Simulation summary

rVV10 run on As1 Nb2 Rb3 Se11 (Cc) finished: lattice constant a = 15.275 angstrom, b-axis lattice constant = 13.332 angstrom, c-axis lattice parameter = 10.097 angstrom, beta = 100.04 deg
PBE+D3 run on Li2B4O7 (I41cd) (remark: of the electrons alone, at long wavelengths) finished: n = 1.62, Δn = 0.0609; vs experiment: refractive index 1.612 (at 589 nm, middle principal value), size of the birefringence 0.055 (at 1014 nm)
HSE06+D3 run on Bi2O2Se (bismuth oxyselenide) (I4/mmm) finished: computed band gap Eg = 1.27 eV
HSE run on Au1 I3 Rb1 (C2/m) finished: computed band gap Eg = 1.56 eV; vs experiment: band gap 1.11 eV (distorted double perovskite, monoclinic, powder absorption spectroscopy)
LDA run on hexagonal rhenium diboride (P63/mmc) finished: lattice constant a = 2.874 angstrom, c-axis lattice parameter = 7.413 angstrom; vs experiment: a = 2.9, c = 7.476 Å (powder X-ray diffraction)
GGA-PBE run on RbTbSe2 (R-3m) finished: lattice constant a = 4.259 angstrom, c-axis lattice parameter = 23.992 angstrom; vs experiment: a = 4.22, c = 23.631 Å (153 K, diffraction)
optB86b-vdW run on powellite (calcium molybdate) finished: bulk modulus = 82 GPa; vs experiment: bulk modulus 82 GPa (high-pressure X-ray diffraction)
rev-vdW-DF2 run on Ag1 Cs2 S4 V1 (Fddd) finished: lattice constant a = 5.801 angstrom, b-axis lattice constant = 13.948 angstrom, c-axis lattice parameter = 23.984 angstrom; vs experiment: a = 5.846, b = 13.943, c = 24.241 Å (diffraction, on the paper's own axes)
GGA-PBEsol run on monoclinic tungsten dioxide finished: magnetic moment = 0.00 Bohr magnetons per atom
BEEF-vdW run on zinc-blende gallium nitride (F-43m) finished: formation enthalpy = -0.39 eV/atom; vs experiment: GaN (P63mc): formation enthalpy -160 kJ/mol (298 K, thermochemical tables)
r²SCAN+D4 run on C14 ScFe2 (P63/mmc) finished: cell volume per atom = 14.5 Å3/atom; vs experiment: ScFe2 (Fd-3m): volume 14.53 Å³/atom (diffraction)
PBE+D3 run on orthorhombic perovskite terbium scandate finished: formation enthalpy = -3.62 eV/atom
vdW-DF-cx run on LuCo3 (R-3m) finished: Lu spin magnetic moment ms = 0.15 μ_B, Co spin magnetic moment ms = 1.48 μ_B
revTPSS run on Ge3 Ti5 (P63/mcm) finished: cell volume per atom = 15.7 Å3/atom; vs experiment: volume 16.06 Å³/atom (diffraction)
LDA run on tetragonal gamma-lithium aluminate finished: formation enthalpy = -3.02 eV/atom; vs experiment: formation enthalpy -1188 kJ/mol (298.15 K, isoperibol solution calorimetry)
rVV10 run on double perovskite barium magnesium tungstate (remark: without LO-TO splitting) finished: highest phonon wavenumber at q = 0 (without LO–TO splitting) = 773 cm-1; vs experiment: highest zone-centre phonon 812 cm⁻¹ (powder, Raman)
B3LYP run on SmBiW2O9 (Pnma) (remark: 4f levels left out) finished: computed band gap Eg = 4.65 eV
r²SCAN-L run on rutile cobalt(II) fluoride finished: computed band gap Eg = 1.32 eV
GGA-PBEsol run on Gd3Ga5O12 (Ia-3d) finished: isotropic shear modulus = 80.5 GPa, Young's modulus (isotropic average) = 208 GPa, isotropic Poisson's ratio = 0.292, elastic stiffness coefficient c11 = 269 GPa, elastic stiffness coefficient c12 = 116 GPa, elastic stiffness coefficient c13 = 116 GPa; vs experiment: shear modulus 88 GPa (garnet, single crystal, average from measured elastic constants, Brillouin scattering), Young's modulus 226.2 GPa (garnet, 298 K, Hill average of single-crystal stiffnesses), Poisson's ratio 0.28 (garnet, single crystal), C11 287 GPa (garnet), C12 114 GPa (garnet, single crystal, 298 K)
PET-OMATPES (a learned potential that was trained on r²SCAN), at its own relaxed structure and not DFT's run on Pt3 Ta1 (P21/m) finished: cell volume per atom = 15.7 Å3/atom; vs experiment: volume 15.35 Å³/atom (diffraction)
PBE0 run on D022 TaPd3 (I4/mmm) finished: lattice constant a = 3.890 angstrom, c-axis lattice parameter = 7.993 angstrom; vs experiment: a = 3.88, c = 7.978 Å (D022)
AM05 run on delafossite copper indium oxide (R-3m) (remark: without LO-TO splitting) finished: highest phonon wavenumber at q = 0 (without LO–TO splitting) = 652 cm-1; vs experiment: highest zone-centre phonon 678 cm⁻¹ (3-layer polytype, powder, Raman)
r²SCAN0 run on AsI3 (R-3) finished: cell volume per atom = 44.1 Å3/atom; vs experiment: volume 40.19 Å³/atom (diffraction)
LAK run on α-dysprosium finished: bulk modulus = 43 GPa; vs experiment: bulk modulus 41 GPa (293 K, adiabatic)